When dicobalt boride [I4/mcm] is calculated with DFT (PBEsol) (remark: without LO-TO splitting), the top zone-centre optical mode is 526 1/cm.

When Ni$_{3}$In$_{2}$Sn [P6/mmm] is calculated with DFT-LDA, the DOS near E$_{F}$ (about ±0.2 eV) is 0.546 states/eV per atom.

When GaS (3-layer polytype, R-3m) is measured, the band gap is 2.55 eV (film, room-temperature photoluminescence). When gallium monosulfide [R$\bar{3}$m] (-1.5% uniaxial strain along [0001]) is calculated with TPSSh, the computed direct gap E$_{g}$,dir is 2.328 eV.

When ScRh$_{2}$Cu [P4/mmm] is calculated with r2SCAN+rVV10, the computed band gap is 0.0 eV.

When ScInSb$_{2}$Te$_{6}$ [Imm2] is calculated with SG4 (remark: doubtful), the DOS near E$_{F}$ (about ±0.2 eV) is 0.401 states/eV per atom.

We ran r2SCAN meta-GGA on Li$_{2}$TlPO$_{4}$ [I$\bar{4}$2m] (-0.5% uniaxial strain along [100]) and found that its E(ε) − E(0) is 0.039 meV/atom and its uniaxial stress (tension positive) is -0.203 GPa.

We ran B1WC on RbCeS$_{2}$ [R$\bar{3}$m] and found that its net magnetization is 0.2 μB/atom.

We ran rVV10 on Sn$_{2}$Zn$_{2}$S$_{2}$TeSe [Pm] and found that its formation energy per atom is -0.5 eV/atom.

We ran RPA@r2SCAN on HfTiNi3W [R3m] and found that its enthalpy of mixing ΔH$_{mix}$ from the F$\bar{4}$3m end members HfTiNi$_{4}$ and HfTiW$_{4}$ is 122.3 meV/atom.

When OsAlO$_{4}$ [P2$_{1}$/c] is calculated with DFT (PBEsol) (remark: doubtful), the formation energy per atom is -1.9 eV/atom.

We ran HSE12s on GaBP$_{2}$ [P3m1] (+3% biaxial strain in the (0001) plane, other dimensions held) and found that its computed band gap is 1.0 eV.

When Na$_{2}$SrSiO$_{4}$ [I$\bar{4}$2m] is calculated with MACE-MPA-0 (machine-learned potential), the V/N is 14 Å^3/atom.

We ran DFT (PBEsol) on LaTi$_{2}$Ni [P4/mmm] (on the lattice of LaSc2Ni) and found that its softest optical mode frequency at q = 0 (negative if unstable) is 21.87 1/cm.

In experiments on CuAu (P4/mmm), the volume is 14.39 Å³/atom (diffraction). We ran optB86b-vdW on CuAu [P6/mmm] and found that its V/N is 17 Å^3/atom.

We ran r2SCAN+SOC on Ba4P2O [Cmce] (-1% biaxial strain in the (001) plane) and found that its V/N is 32 Å^3/atom.

We ran DFT (PBEsol) on CsYO2 [R-3m] and found that its Debye temperature derived from elastic moduli is 361.1 K.

When Cd$_{6}$ZnTe$_{7}$ [R3m] is calculated with BEEF-vdW, the harmonic mean of the directional hole effective masses is 0.167 m₀.

We ran PET-OMat-S (machine-learned potential) on Zn$_{4}$TaNbN$_{6}$ [Cm] and found that its V/N is 13 Å^3/atom.

When CaYSe$_{2}$ [R$\bar{3}$m] is calculated with BEEF-vdW, the V/N is 25 Å^3/atom.

We ran HSE06 hybrid DFT on PbSi$_{3}$CGe$_{3}$ [Amm2] (on the lattice of SnSi3CGe3) (remark: without LO-TO splitting) and found that its top zone-centre optical mode is 660 1/cm.

We ran MS0 on Cd$_{3}$Pt$_{2}$Au [P4/mmm] and found that its V/N is 17 Å^3/atom.

When MgBe$_{2}$P$_{2}$ [P$\bar{3}$m1] is calculated with r2SCAN meta-GGA, the formation energy per atom is -0.6 eV/atom.

When K3HF2 [P-3m1] is calculated with r2SCAN meta-GGA, the conduction-band effective mass is 0.56 m₀.

We ran r2SCAN meta-GGA on ZrTiV$_{2}$N$_{4}$ [Pmmm] and found that its formation energy per atom is -1.5 eV/atom.